DFT results

With PET-OMAD-S (machine-learned potential), we obtain for KNa2PO4 [I-42m] a B_0 of 47 GPa.

Calculations on Al1 K1 O4 Si1 [#82] with MACE-MPA-0 (machine-learned potential) yield a B_0 of 54 GPa. As measured, Al1 K1 O4 Si1 (P63) has a bulk modulus of 58.6 GPa (powder, synchrotron X-ray diffraction to 6.1 GPa at room temperature).

With DFT (r2SCAN), we obtain for Al2 As6 Ga1 In3 [#25] a B_0 of 66 GPa.

Calculations on Ca2 N3 P1 [#36] with DFT-PBEsol yield a B_0 of 125 GPa.

With DFT-PBEsol, we obtain for RuAl5 [I4/mcm] a B_0 of 110 GPa.

With PET-OMat-S (machine-learned potential), we obtain for Au9 Li1 Pd2 [#164] a B_0 of 127 GPa.

With PET-OMAD-S (machine-learned potential), we obtain for Au1 Zn2 Zr1 [#216] a B_0 of 126 GPa.

Calculations on ordered InP₀.₈Sb₀.₂ [#160] with MACE-MPA-0 (machine-learned potential) yield a B_0 of 59 GPa.

With PET-MAD-S 1.6 (machine-learned potential), we obtain for ordered BeCd₀.₂₅Zn₀.₇₅S₂ [#156] a B_0 of 80 GPa.

With DFT-PBEsol, we obtain for ordered In₀.₈Al₀.₂Sb₀.₆P₀.₄ [#8] a B_0 of 52 GPa.

Calculations on Hf2 In1 S1 [#160] with DFT-PBEsol yield a B_0 of 121 GPa.

With DFT-PBEsol, we obtain for Rh2 Ru7 [#162] a B_0 of 331 GPa.

With MACE-MPA-0 (machine-learned potential), we obtain for ordered Ti₀.₅Zr₀.₅TaN₂ [#25] a B_0 of 285 GPa.

Calculations on N4 Nb1 Ti3 [#139] with DFT-PBEsol yield a B_0 of 310 GPa.

Calculations on O1 Pb4 Sb2 [#139] with DFT-PBEsol yield a B_0 of 56 GPa.

With DFT-PBEsol, we obtain for ordered Sn₀.₇₅Ge₀.₂₅S₂ [#1] a B_0 of 15 GPa.